AM05 predicts that ZrV4N5 (space group No. 166) (remark: doubtful: it includes the strain energy of another functional's geometry) has a heat of formation of -1.4 eV atom⁻¹.
PET-OMat-S (machine-learned potential) gives In3Ga2AlSb6 (space group P3m1) a heat of formation of -0.1 eV atom⁻¹.
SevenNet-l3i5 (machine-learned potential) predicts that Tl2CO (space group No. 156) has a heat of formation of 0.5 eV atom⁻¹.
SevenNet-l3i5 (machine-learned potential) predicts that PbCaH4 (space group No. 31) has a heat of formation of 0.0 eV atom⁻¹.
GGA-PBE predicts that Ni9In3C (space group No. 123) has a heat of formation of -0.1 eV atom⁻¹.
GGA-PBEsol gives In4PAs3 (space group No. 6) a heat of formation of -0.2 eV atom⁻¹.
GGA-PBE gives ScIn3C3 (space group No. 194) a heat of formation of 0.5 eV atom⁻¹.
GGA-PBEsol predicts that Au4InBi (space group R3) has a heat of formation of -0.1 eV atom⁻¹.
MACE-MPA-0 (machine-learned potential) gives MnCoGa2 (space group Fm-3m) a heat of formation of -0.2 eV atom⁻¹.
rev-vdW-DF2 gives TiSi2C3 (space group No. 156) a heat of formation of 0.4 eV atom⁻¹.
PBE+U predicts that MnV2P4O14 (space group No. 2) has a heat of formation of -2.7 eV atom⁻¹.
PBE+D2 predicts that zinc blende copper(I) iodide has a heat of formation of -0.3 eV atom⁻¹. In experiments on it, the formation enthalpy is -67.8 kJ/mol, or -0.351 eV/atom (298.15 K).
MS2 predicts that AgAuSe (space group No. 63) (remark: doubtful: it includes the strain energy of another functional's geometry) has a heat of formation of 0.1 eV atom⁻¹.
LDA predicts that CuFeV4O12 (space group No. 2) has a heat of formation of -2.3 eV atom⁻¹.
r²SCAN predicts that platinum silicide (space group No. 198) (remark: doubtful: it includes the strain energy of another functional's geometry) has a heat of formation of -0.4 eV atom⁻¹. Experimentally, PtSi (Pnma) has a formation enthalpy of -120 kJ/mol (298.15 K).
MS2 predicts that CdPbSi (space group No. 194) (remark: doubtful: it includes the strain energy of another functional's geometry) has a heat of formation of 0.5 eV atom⁻¹.
SevenNet-l3i5 (machine-learned potential) gives In2Ga3AlP6 (space group No. 156) a heat of formation of -0.4 eV atom⁻¹.
GGA-PBE predicts that Si3C (space group No. 11) has a heat of formation of 0.6 eV atom⁻¹.
r²SCAN predicts that V2OTeI2 (space group Pmm2) (remark: doubtful: it includes the strain energy of another functional's geometry) has a heat of formation of -1.0 eV atom⁻¹.
AM05 predicts that InGaBiCl (space group No. 186) (remark: doubtful: it includes the strain energy of another functional's geometry) has a heat of formation of -0.3 eV atom⁻¹.
GGA-PBE predicts that Ta2O5 (space group Pmm2) (remark: doubtful: it includes the strain energy of another functional's geometry) has a heat of formation of -2.8 eV atom⁻¹. As measured, Ta2O5 (phase not stated) has a formation enthalpy of -489 kcal/mol (298 K).
optB86b-vdW predicts that MnFePt6 (space group No. 123) (remark: doubtful: it includes the strain energy of another functional's geometry) has a heat of formation of -0.2 eV atom⁻¹.
TPSS predicts that GaAlB2N4 (space group No. 8) (remark: doubtful: it includes the strain energy of another functional's geometry) has a heat of formation of -0.8 eV atom⁻¹.
GGA-PBEsol predicts that BaGeO2S (space group No. 123) has a heat of formation of -1.5 eV atom⁻¹.
r²SCAN gives Nb3Mo3Al2 (space group No. 155) (remark: doubtful: it includes the strain energy of another functional's geometry) a heat of formation of -0.3 eV atom⁻¹.
r²SCAN gives TiMoN (space group C2) a heat of formation of -0.9 eV atom⁻¹.
LDA gives Sn4C3Ge (space group No. 156) (remark: doubtful: it includes the strain energy of another functional's geometry) a heat of formation of 0.8 eV atom⁻¹.
GGA-PBEsol gives Ta6O13 (space group No. 12) a heat of formation of -2.8 eV atom⁻¹.
PW91 predicts that NbV2MoS6 (space group No. 146) (remark: doubtful: it includes the strain energy of another functional's geometry) has a heat of formation of -1.0 eV atom⁻¹.
LDA gives SnReS2Se2 (space group No. 8) (remark: doubtful: it includes the strain energy of another functional's geometry) a heat of formation of -0.3 eV atom⁻¹.
PET-OMat-S (machine-learned potential) predicts that Hg2ZnTe3 (space group No. 5) has a heat of formation of -0.2 eV atom⁻¹.
GGA-PBE gives Zr2Fe3Ni (space group No. 194) a heat of formation of -0.3 eV atom⁻¹.